Computed values

At the r2SCAN+D3(BJ) level, the (10-11) surface of AlB2-type YB2 (space group P6/mmm) (15.9 Å film) shows a density of states within about 0.2 eV of the Fermi energy of 0.287 states/eV per atom.
According to r2SCAN meta-GGA, a neutral S monovacancy (VS) (site 1 of 2) in CsScS₂ (space group R3m) (supercell size: 28 atoms) has a mean radial shift ⟨Δr⟩ of the defect's first neighbours (negative if inward) of 0.202 Å and a greatest distance moved by any host atom of 0.203 Å.
According to HSE06 hybrid DFT, the Cs₂MoOF₅ (100) surface (space group I4mm) (9.7 Å thick) has an avg. NN distance rNN of 2.155 Å, a film thickness (nucleus to nucleus) of 9.132 Å and a closest atom–atom distance of 1.685 Å.
According to PET-OMat-S (machine-learned potential), Ca₄H₆BrCl (space group C2/m) has an E_f of -1.04 eV per atom.
At the DFT-LDA level, the ordered MgSe₀.₅Te₀.₅ (110) surface (space group P4/mmm) (8.6 Å thick) shows an ionization potential of 5.44 eV.
According to HSE06 hybrid DFT, the PtSTe (010) surface (space group P2₁/m) (13.6 Å thick) has a computed energy band gap of 0.00 eV.
According to r2SCAN+D3(BJ), Te on the I site (TeI) (site 3 of 6) in magnesium iodide (space group P3m1) (1-in-24 replacement) has a ΔE_sub of 2.47 eV.
According to TPSS, Zn on the Al site (ZnAl) in beta-nickel monoaluminide (with 12.5% zinc) has a density of states within about 0.4 eV of the Fermi energy of 0.475 states/eV per atom.
At the HISS level, Ba₂CaBiO₆ (space group R3̄) shows a computed energy band gap of 0.00 eV.
At the DFT-LDA level, Heusler TiCo₂Al (space group Fm3̄m) shows a density of states within about 0.4 eV of the Fermi energy of 0.731 states/eV per atom, a spin polarisation in the vicinity of the Fermi level of 17.85 % and a max. atomic spin moment ms of 0.405 μ_B. In the lab, TiCo2Al (Fm-3m) shows an ordered moment of 0.35 μB (for Co).
At the r2SCAN meta-GGA level, the (100) surface of EuRhSi3 (space group I4mm) (6.2 Å film) shows a density of states within about 0.2 eV of the Fermi energy of 0.862 states/eV per atom, a spin polarisation in the vicinity of the Fermi level of 60.49 % and a max. atomic spin moment ms of 6.475 μ_B.
According to r2SCAN meta-GGA, the TaRh₂ (010) surface (space group Cmmm) (11.9 Å thick) has an avg. NN distance rNN of 2.678 Å, a film thickness (nucleus to nucleus) of 9.903 Å and a closest atom–atom distance of 2.629 Å.
According to r2SCAN+SOC, the (110) surface of Pd2AgSb (space group Fm-3m) (4.6 Å film) has a vacuum work function of 4.37 eV.
At the HSE06 hybrid DFT level, BeZnTe₂ (space group Cm) shows a computed energy band gap of 2.75 eV.
At the r2SCAN+D3(BJ)-ATM+SOC level, the Sc₆IrAs₂ (101̄0) surface (space group P6̄2m) (12.6 Å thick) shows a vacuum work function of 3.09 eV.
According to PBEsol+DMFT, Sb on the Sn site (Sb_Sn) in NbV₂Sn₂S₁₀ (space group P3̄m1) (1-in-6 replacement) has a highest long-lived on-site d-electron moment in the paramagnetic (PM) phase of 0.989 μ_B and a maximum equal-time d-shell moment of 1.962 μ_B.